Computed values

When trigonal InGaAlN$_{3}$ in P3m1 is calculated with HSE06, the calculated minimum vertical band gap is 1.710 eV. We ran r2SCAN on cubic lead zirconate (remark: doubtful: it includes the strain energy of another functional's geometry) and found that its ΔH$_{f}$ is -2.71 eV atom⁻¹. We ran LDA on Pt3Pd4NiSi8 in Pm (at 6 GPa) and found that its average volume per atom is 13.8 Å³/atom. We ran LDA on monoclinic ordered WReS$_{3.5}$Se$_{0.5}$ in Pm and found that its D(E) averaged from about 0.4 eV below to about 0.4 eV above E$_{F}$ is 0.394 states/eV per atom. When trigonal SnSSe in P3m1 (ordered, space group P3m1, 10% unlike pairs) is calculated with LDA (remark: doubtful: it includes the strain energy of another functional's geometry), the ΔH$_{f}$ is -0.39 eV atom⁻¹. In the lab, unstrained SiO2 (P42/mnm) shows an optical gap of 8.75 eV (single crystal, 290 K, optical absorption threshold). We ran LDA on triclinic SiO$_{2}$ (silica) in P1 (biaxially strained by +1% in the (001) plane) and found that its calculated minimum vertical band gap is 6.809 eV. We ran PBEsol on SnGe in P63/mmc and found that its D(E) averaged from about 0.2 eV below to about 0.2 eV above E$_{F}$ is 0.523 states/eV per atom, its Fermi-surface average of v$_{F}$ is 10.59 10⁵ m/s and its energy difference ΔE with respect to the I-4m2 phase is 44.50 meV/atom. We ran PBEsol on cubic PtSnS in P2$_{1}$3 and found that its directionally averaged hole effective mass (harmonic mean) is 0.330 m₀. Experimentally, Pt (Fm-3m) has a bulk modulus of 277 GPa (isothermal). We ran TPSS on cubic Pt (platinum) in Fm-3m and found that its bulk elastic modulus is 272 GPa. We ran PET-MAD-S 1.6+D3(BJ) (machine-learned potential) on trigonal ordered In$_{0.5}$Ga$_{0.5}$As in P3m1 (cell parameters taken from InGaP$_{2}$) and found that its softest optical mode frequency at q = 0 (negative if unstable) is 37.95 cm⁻¹. We ran PBEsol on tetragonal PbTiO3 in P4mm (+1.6% biaxial strain in the (110) plane) and found that its directionally averaged hole effective mass (harmonic mean) is 0.505 m₀, its strain energy is 3.632 meV/atom and its mean biaxial stress (tension positive) is 2.874 GPa. When a two-dimensional crystal of MoO$_{3}$ (molybdenum trioxide) is calculated with r2SCAN, the VBM depth below vacuum is 8.89 eV.